Calculated properties

Crystal & Symmetry & System & Theory & Remark & Result & expt. \\
\hline
In2BiSe2S2 & Imma & - & SevenNet-0 (machine-learned potential) & - & Debye characteristic temperature from elastic data 140.3 K & - \\
cubic ordered Cs$_{0.25}$Rb$_{0.75}$PbBr$_3$ & Im$\bar{3}$m & - & HSE06 & - & density 4.299 g cm⁻³; average nearest-neighbor distance ⟨d$_{NN}$⟩ 3.218 angstrom; unit-cell parameter a 11.89 angstrom; mean interatomic distance between cesium and its 12 nearest neighbouring atoms 4.221 angstrom; mean interatomic distance between rubidium and its 12 nearest neighbouring atoms 4.199 angstrom & - \\
tetragonal intermetallic Ir$_2$CoZn & I$\bar{4}$m2 & - & GGA-PBEsol & - & compression modulus 282 GPa & - \\
tetragonal intermetallic Ni$_3$AgAl$_4$ & P4/mmm & (110) facet, 4.1 Å film & PBEsol+DMFT & - & computed band gap 0.00 eV & - \\
orthorhombic Ba$_2$CuO$_3$ (barium copper oxide) & Immm & Y$_{Ba}$, 1 in 10 & GGA-PBEsol & doubtful: a missing or small moment may come from starting with too little spin, or none & substitution energy E$_{sub}$ -1.83 eV & - \\
Ba2Ti5O9 & P4/mmm & Sr substituting for Ba, 1 in 4 & MS0 & - & density of states within about 0.4 eV of the Fermi energy 0.308 states/eV per atom & - \\
Rb2CaBr4 & C2/m & (001) surface, 8.1 Å film & LDA & - & VBM depth below vacuum 5.78 eV & - \\
L21 Rh$_2$CuSn & - & Pt$_{Rh}$, 1 in 16 & HSE06 & - & substitution energy E$_{sub}$ -0.11 eV & - \\
tetragonal Fr$_4$OCl$_2$ & I4/mmm & (100) facet, 8.7 Å film & r2SCAN+D4 & - & EA 1.44 eV & - \\
tetragonal Zr$_2$TiNbN$_4$ (zirconium titanium niobium nitride) & P4mm & Cl$_{N}$ (next to 4 Nb, 1 Ti and 1 Zr), 1 in 16 & SevenNet-l3i5 (machine-learned potential) & - & substitution energy E$_{sub}$ 2.37 eV & - \\
K2SiH6 & P-3m1 & neutral Si vacancy, 54-atom cell & HSE06 & - & computed maximum gap around the Fermi energy 2.614 eV; computed electronic gap between occupied and empty levels 2.614 eV & - \\
trigonal AgAlS$_2$ (silver aluminum sulfide) & P3m1 & Te$_{Ag}$, 1 in 9 & HSE06 & - & computed maximum gap around the Fermi energy 2.068 eV; computed electronic gap between occupied and empty levels 0.000 eV & undoped AgAlS2 (I-42d): band gap = 3.13 eV (single crystal, room-temperature gap) \\
InAs & P42/mnm & neutral In interstitial, 32-atom cell, In-rich & GGA-PBEsol & doubtful & defect formation enthalpy ΔH$_f$ 1.10 eV & - \\
cubic InCoSb (indium cobalt antimonide) & F$\bar{4}$3m & Ni$_{Co}$, 1 in 8 & AM05 & doubtful: it includes the strain energy of another functional's geometry & substitution energy E$_{sub}$ -0.51 eV & - \\
trigonal Cr$_2$PdTe$_6$ (chromium palladium telluride) & P$\bar{3}$1m & atomically thin sheet, 1 layer & rVV10 & - & work function φ 5.18 eV & - \\
tetragonal Pd$_7$ZnSb$_2$As$_2$ & I4/mmm & (001) facet, 14.9 Å film & HSE06 & - & computed band gap 0.00 eV & - \\